First-principles data

Al10Fe21Ta9 (space group P4/mmm) by r2SCAN (remark: the magnetic order is undecided) -> net magnetic moment μ 0.22 μB/atom
Nb3I8 (space group P3m1) by r2SCAN+D4 -> cell volume per atom 33.5 Å³/atom; vs experiment: Nb3I8 (R-3m): volume = 31.62 Å³/atom (diffraction)
chalcopyrite CuBS2 by DD-RSH-CAM with spin-orbit coupling -> calculated energy band gap 3.08 eV; vs experiment: optical gap = 3.61 eV (at an unstated temperature, by diffuse reflectance, on a powder)
Bi2Ca2O7 (space group Imma) by r2SCAN -> calculated energy band gap 1.00 eV
TiAl2O5 (space group Pnma) by r2SCAN (remark: without LO-TO splitting) -> highest phonon wavenumber at q = 0 (without LO–TO splitting) 890 cm⁻¹
HgPb2 (space group P-3m1) by r2SCAN -> D_calc 11.65 g/cc, crystal binding energy relative to isolated atoms 2.01 eV/atom, DOS at the Fermi level 0.452 per eV per atom; vs experiment: HgPb2 (body-centred tetragonal, I4/mmm): density = 12.1 g/cm³ (X-ray density)
OsW2C (space group R-3m) by PBEsol -> net magnetic moment μ 0.00 μB/atom
Ga2ZnCo4Fe4Ti (space group I-4m2) by r2SCAN -> max. atomic moment 2.88 μB, μ_0M_s 1.14 T, Fermi-level spin polarization magnitude 30 %, energy change from FM to the most stable non-FM ordering 6 meV per magnetic atom
perovskite TaKO3 by HSE06 -> calculated energy band gap 3.59 eV; vs experiment: band gap = 3.6 eV (perovskite)
ZnAg4Ba (space group P-6m2), spin-orbit: if heavy by r2SCAN -> minimum over directions of the phonon-limited resistivity ρ at room temperature (r2SCAN, with SOC correction if any) 8.28 μΩ-cm, resistivity anisotropy ρ_max/ρ_min (r2SCAN, with any spin-orbit correction) 2.96, r2SCAN Ziman electron-phonon resistivity at 77 K, SOC-corrected where applicable 3.26 μΩ-cm, d ln ρ_e-ph/dT at room temperature (r2SCAN, SOC-corrected where applicable) 0.341 % per K, electron Drude lifetime τ_D at room temperature from r2SCAN, with spin–orbit correction if any 10.6 fs, r²SCAN intraband plasma frequency with spin-orbit coupling correction, if any 5.59 eV
Sc2SnSe4 (space group Pnma) by r2SCAN+rVV10 -> bulk modulus B 44 GPa
TiCu4Se4 (space group P-43m), temperature: 300 by r2SCAN -> r2SCAN BTE lattice thermal conductivity along c at room temperature 3.30 W/mK